Cd$_3$GeI$_8$ [#166] was studied in r²SCAN+rVV10, where its volume equals 35.9 Å³ per atom.
Within PET-MAD-S 1.6 (machine-learned potential), In$_4$AlP$_2$N$_3$ [#44] is found to have a longitudinal speed of sound in a polycrystal of 5.529 km/s, a transverse speed of sound in a polycrystal of 2.901 km/s and an elastic Debye temperature of 368.9 K.
VMo$_2$CrO$_6$ [#146] (at 8 GPa) was studied in rMS-RPBEl, where its density of states within about 0.2 eV of the Fermi level equals 0.431 states/eV per atom.
Within DFT-HSE06, SrMg$_2$N$_2$ [#164] (+1% biaxial strain in the (0001) plane) is found to have a calculated smallest direct gap of 2.792 eV.
Within DFT-PBEsol, Mn$_2$Pt$_3$ [#139] (remark: not the ground state) is found to have a volume of 14.4 Å³ per atom.
Within PET-MAD-S 1.6 (machine-learned potential), MoAlC [#129] (remark: without LO-TO splitting) is found to have a highest zone-center phonon of 590 cm⁻¹.
Within r²SCAN+D3(BJ), RbNa$_2$TaSe$_4$ [#121] (at 8 GPa) (remark: without LO-TO splitting) is found to have a highest zone-center phonon of 301 cm⁻¹.
CaMo$_2$O$_5$ [#11] (+3% biaxial strain in the (100) plane) was studied in r²SCAN+SOC, where its density of states within about 0.4 eV of the Fermi level equals 0.441 states/eV per atom.
Cs$_2$CaCl$_2$I$_2$ [#139] (+1.5% uniaxial strain along [100]) was studied in DFT-PBEsol, where its energy relative to the unstrained cell equals 0.896 meV/atom and its uniaxial stress, positive in tension equals 0.477 GPa.
Within r²SCAN+SOC, CGe$_2$Si$_5$ [#160] is found to have a volume of 18.3 Å³ per atom.
SrCaO$_2$ [#166] (-4.5% biaxial strain in the (11-20) plane) was studied in HSE06+BSE, where its refractive index at 589 nm with excitons equals 2.037.
thallium(I) sulfide [#164] (on the lattice of Tl2Se) was studied in DFT-HSE06, where its calculated band gap equals 0.74 eV. In the lab, unstrained Tl2S (R-3) shows a band gap of 1.0 eV (approximate).
lithium aluminum disulfide [#166] was studied in DFT-r2SCAN, where its formation energy equals -1.43 eV per atom.
Within DFT-PBEsol, Cd$_2$AsI [#122] is found to have a volume of 32.9 Å³ per atom.
ZnSiSb2 [I-42d] (+1% biaxial strain in the (100) plane) was studied in DFT-r2SCAN, where its volume equals 27.8 Å³ per atom.
Within DFT-r2SCAN, rutile vanadium dioxide (+1% uniaxial strain along [110]) (remark: without LO-TO splitting) is found to have a highest zone-center phonon of 633 cm⁻¹. Experiment gives unstrained VO2 (low-temperature phase, P21/c) a highest zone-centre phonon of 710 cm⁻¹ (infrared-active, E perpendicular to a_m, infrared spectroscopy).
Cs$_2$PbF$_2$At$_2$ [#139] (at 1.5 GPa) was studied in PET-MAD-S 1.6 (machine-learned potential), where its volume equals 33.1 Å³ per atom.
molybdenum mononitride [#194] (+1% uniaxial strain along [0001], other dimensions held) was studied in DFT-HSE06, where its calculated band gap equals 0.00 eV. Experiment gives unstrained MoN (P63mc) a band gap of 0 eV (a metal, no gap).
Ti$_2$TaCN$_2$ [#44] was studied in DFT-PBEsol, where its formation energy equals -1.45 eV per atom.
chromium tetraboride [#71] (+0.8% biaxial strain in the (001) plane) was studied in PET-OMAD-S (machine-learned potential), where its lowest optical phonon at the zone centre (negative if imaginary) equals 423.0 cm⁻¹.
Within TASK, HgZn$_2$S$_3$ [#5] is found to have a calculated band gap of 2.29 eV.
Cd7ZnSe8 [P3m1] was studied in PET-MAD-S 1.6 (machine-learned potential) (remark: without LO-TO splitting), where its highest zone-center phonon equals 222 cm⁻¹.
Within GFN1-xTB (tight binding), Ga$_4$Al$_3$As$_7$ [#160] is found to have a volume of 23.0 Å³ per atom.
Within DFT (LDA), HfTaNi$_4$Si$_4$ [#65] (remark: doubtful: it includes the strain energy of another functional's geometry) is found to have a formation energy of -0.70 eV per atom.